Computed values

1T-HfS2 (P-3m1), -1.5% biaxial strain in the (0001) plane, other dimensions held / PBE+D3(BJ) / static dielectric constant ε_0: 31.1; vs experiment: unstrained HfS2 (CdI2 type, P-3m1): static permittivity 23.1 (in the basal plane, 298 K, from oscillator fit to reflectance, infrared reflectance)
Cd3Zn2O5 (R-3m) / DFT (PBE) / theoretical density: 7.500 g/cm^3 / mean distance to the closest neighbouring atom: 2.266 Å / lattice constant a: 3.236 Å / lattice parameter c: 40.12 Å / mean bond length between the Cd site and its 6 nearest neighbours: 2.364 Å
Mg3Pb5Se2Te6 (Cm) / r2SCAN+rVV10 / directionally averaged hole effective mass (harmonic mean): 0.682 mₑ
Ba₂NbSnO₆ (P4/mmm, tetragonal), +0.8% biaxial strain in the (110) plane / DFT (PBE) / perpendicular strain ε_⊥ along the (110) normal: -0.473 %
MnCoSn₂O₆ (R3, rhombohedral), -1.2% biaxial strain in the (0001) plane / DFT (PBEsol) / perpendicular strain ε_⊥ along the (0001) normal: 1.320 %
RhCo (P-6m2), +3% biaxial strain in the (0001) plane, other dimensions held / PET-OMat-S (machine-learned potential) / strain-induced change in total energy: 27.19 meV atom⁻¹ / half-trace of the in-plane stress tensor (compression negative): 10.97 GPa
La2ScMo (Pmm2) / DFT-LDA / E_form: 0.47 eV atom⁻¹
Pd₄GeSi (P-6m2, hexagonal), at 2.5 GPa / DFT (PBEsol) / atomic volume: 14.1 Å3/atom
cassiterite (tin(IV) oxide) / MACE-MPA-0 (machine-learned potential) / E_form: -1.82 eV atom⁻¹; vs experiment: formation enthalpy -580.7 kJ/mol, or -2.006 eV/atom (tetragonal, 298 K)
ilmenite-type MnNiO₃, +1.5% uniaxial strain along [1-100] / PW91 (remark: not the ground state; doubtful) / directionally averaged hole effective mass (harmonic mean): 1.637 mₑ
Ta₅TiC₆ (C2/m, monoclinic), -1.2% biaxial strain in the (001) plane / DFT (PBEsol) / maximum distance from Ti to its first-shell neighbors: 2.190 Å / perpendicular strain ε_⊥ along the (001) normal: 0.803 %
Li₂TaNbO₆ (C2, monoclinic) / MACE-MPA-0 (machine-learned potential) / atomic volume: 12.6 Å3/atom
BScN₂ (P-4m2, tetragonal) / DFT-LDA / theoretical minimum direct band gap: 0.476 eV
hexagonal perovskite caesium magnesium chloride / r2SCAN+rVV10 / atomic volume: 27.3 Å3/atom
Hf₃BC₂ (I4/mmm, tetragonal), at 8 GPa / PET-OMAD-S (machine-learned potential) / atomic volume: 12.3 Å3/atom
TiSiC₂ (P6₃mc, hexagonal), -1.5% uniaxial strain along [0001] / GW (G0W0@PBE) / theoretical electronic band gap: 1.70 eV
CdGeCO (P3m1, trigonal), on the lattice of SnGeCO / r2SCAN+rVV10 / average DOS within approximately ±0.2 eV of the Fermi level: 0.493 states/eV per atom / average electron speed at the Fermi level: 3.921 10⁵ m/s
fct iron platinum, +1% biaxial strain in the (001) plane / PET-OMat-S (machine-learned potential) / min. optical phonon freq. at Γ (imag. as negative): 183.2 cm⁻¹
Ti₄WC₅ (R-3m, rhombohedral) / DFT (PBEsol) / average DOS within approximately ±0.2 eV of the Fermi level: 0.248 states/eV per atom
Mg₄TiSiO₈ (P3m1, trigonal) / rigid-ion Morse (force field) / bulk elastic modulus: 105 GPa
zirconium disulphide (ZrS₂) (P2₁/c, monoclinic) / HSE06 hybrid DFT / theoretical minimum direct band gap: 1.762 eV
diarsenic tritelluride (As₂Te₃), 2D slab / PBE+D3 / theoretical electronic band gap: 0.60 eV
Rb₅Cl₄I (P4/mmm, tetragonal), on the lattice of Cs5Cl4I / DFT (PBE) / mean distance to the closest neighbouring atom: 3.522 Å / Rb-site bond distance averaged over the first neighbor shell: 3.666 Å
CdBiSe₂Cl, 2D slab / DFT (PBEsol) / mean distance to the closest neighbouring atom: 2.572 Å / distance between the outermost atomic planes: 5.718 Å / lattice constant a: 5.894 Å / b-axis lattice constant: 8.133 Å / Se-site bond distance averaged over the first neighbor shell: 3.019 Å
Ta₃TiSi₈ (C222, orthorhombic), +1.2% uniaxial strain along [010] / WC / average DOS within approximately ±0.4 eV of the Fermi level: 0.315 states/eV per atom / strain-induced change in total energy: 1.923 meV atom⁻¹ / uniaxial tensile stress (negative in compression): 3.736 GPa
2H-zinc monosulfide / DFT (PBE) / c33: 137.0 GPa / c44: 27.54 GPa; vs experiment: C33 140 GPa (single crystal, ultrasonic), C44 28.6 GPa
cubic barium zirconium oxide, started as Pm-3m / MACE-MPA-0 (machine-learned potential) / atomic volume: 15.4 Å3/atom; vs experiment: volume 14.73 Å³/atom (diffraction)
Hf₂SnO₆ (Immm, orthorhombic) / DFT (PBEsol) (remark: doubtful) / directionally averaged hole effective mass (harmonic mean): 1.239 mₑ
TiWN₂ (R-3m, rhombohedral), at 1.5 GPa / DFT (PBE) / ΔV/V: -0.470 %
GeSc₃SbSe₇ (P3m1, trigonal) / rev-vdW-DF2 / atomic volume: 25.0 Å3/atom
PdNiSn₂ (Pmc2₁, orthorhombic), -1.5% uniaxial strain along [010] / PET-OMat-S (machine-learned potential) / atomic volume: 18.4 Å3/atom
Al₄HfZrC₅ (R3m, rhombohedral) / DFT (PBEsol) / average DOS within approximately ±0.4 eV of the Fermi level: 0.157 states/eV per atom